Calculated properties

ZnY [R-3m, #166] | PET-OMAD-S (machine-learned potential) | volume per atom: 21.8 Å³ per atom [measured: ZnY (Pm-3m): volume = 22.90 Å³/atom (diffraction)]
ZrTi3N4 [Pm-3m] | LDA | volume per atom: 9.8 Å³ per atom
chalcopyrite CuGaTe2 [I-42d] | PBEsol | volume per atom: 26.8 Å³ per atom
TiSiC2 [P-4m2, #115], -0.8% (110) biaxial strain | LDA | volume per atom: 11.3 Å³ per atom
cubic gallium phosphide | PBEsol | volume per atom: 20.1 Å³ per atom [measured: volume = 20.24 Å³/atom (diffraction)]
AgCuSn3 [P3m1] | r²SCAN | volume per atom: 22.9 Å³ per atom
AgAlSi [P4/nmm] | PBE+D3(BJ) | volume per atom: 16.7 Å³ per atom
InNaSe2 [R-3m, #166], under 2 GPa | PET-OMAD-S (machine-learned potential) | volume per atom: 22.8 Å³ per atom [measured: InNaSe2 (R-3m) at ambient pressure: volume = 23.79 Å³/atom (diffraction)]